- Bi$_5$SbTe$_9$, neutral Te monovacancy (VTe) (site 7 of 9) in a sheet, 30-atom simulation cell: HSE06@PBE electron affinity (EA) 4.18 eV
- AlIn$_4$P$_3$As$_2$ (space group R3m), (11$\bar{2}$0) face, t$_{film}$ = 6.2 Å: r2SCAN+rVV10 electron affinity (EA) 4.65 eV
- barium zirconium oxide (space group I4/mcm), (100) face, t$_{film}$ = 6.0 Å: PBE0@PBE electron affinity (EA) 0.72 eV
- Y$_2$ClF (space group R3m), (11$\bar{2}$0) face, t$_{film}$ = 5.5 Å: GGA-PBE electron affinity (EA) 2.66 eV
- ZrSSe (space group P3m1), sheet, 5 monolayers: DFT-LDA (remark: doubtful) electron affinity (EA) 5.71 eV
- Ge$_2$N$_2$O (space group Cmc2$_1$), (010) face, t$_{film}$ = 5.8 Å: DFT-LDA electron affinity (EA) 5.19 eV
- Ga$_3$As$_2$Sb (space group Imm2), (010) face, t$_{film}$ = 6.3 Å: GGA-PBE electron affinity (EA) 4.54 eV
- alpha-tin(II) selenide, sheet, thickness 1 layer: rev-vdW-DF2 electron affinity (EA) 3.55 eV; vs expt.: SnSe (orthorhombic (GeS-type, Pnma)): electron affinity = 4.03 eV ((100) face, photoemission plus optical absorption)
- ZnHgMgTe$_3$ (space group P3m1), (11$\bar{2}$0) face, t$_{film}$ = 9.0 Å: PBE+D3 electron affinity (EA) 3.80 eV
- CdHgSTe (space group P3m1), (11-20) surface, 8.7 Å film: r2SCAN+D3(BJ) electron affinity (EA) 4.34 eV
- ZnCdO$_2$ (space group R3m), (11$\bar{2}$0) face, t$_{film}$ = 6.6 Å: GGA-PBEsol electron affinity (EA) 4.83 eV
- Ga$_2$SeS (space group P$\bar{3}$m1), sheet, 4 monolayers: DFT-LDA electron affinity (EA) 4.27 eV